| Crystal | Space group | Case | Theory | Atomic volume [Å³ per atom] | lab value |
|---|---|---|---|---|---|
| LiAu7O4 | C2/m, No. 12 | - | DFT (r2SCAN) | 16.9 | - |
| Ge2Y2Te5 | P-3m1, No. 164 | - | r²SCAN+rVV10 | 30.9 | - |
| BiSbSe2Te | R3m, No. 160 | - | revPBE+D3 | 29.5 | - |
| CaPb2Zr3O9 | P4mm, No. 99 | -0.5% (001) biaxial strain | DFT (PBEsol) | 14.2 | - |
| monoclinic dirubidium molybdate | - | uniaxial strain ∥ [100]: +1.5% | PET-OMAD-S (machine-learned potential) | 20.1 | unstrained Rb2MoO4 (C2/m): volume = 20.24 Å³/atom (diffraction) |
| ordered Ga0.5Al0.5As | Cm, No. 8 | ordered, space group Cm | DFT (PBE) | 23.8 | - |
| Hf3Zn | Pmm2 | - | DFT (PBEsol) | 19.6 | - |
| ordered Zr0.5Ti0.5N | R-3m, No. 166 | - | DFT (LDA) | 10.4 | - |
| ZnB2CSi | Pmn21, No. 31 | pressure: 1.5 GPa | PET-OMat-S (machine-learned potential) | 12.5 | - |
| B2 AuMg | Pm-3m | - | DFT (PBE) | 18.0 | volume = 17.48 Å³/atom (diffraction) |
| ZrSi5N8 | Pm | - | PET-OMAD-S+D3(BJ) (machine-learned potential) | 11.3 | - |
| germanium-II | - | - | DFT (PBE) | 19.8 | Ge (Fd-3m): volume = 22.64 Å³/atom (298 K, diffraction) |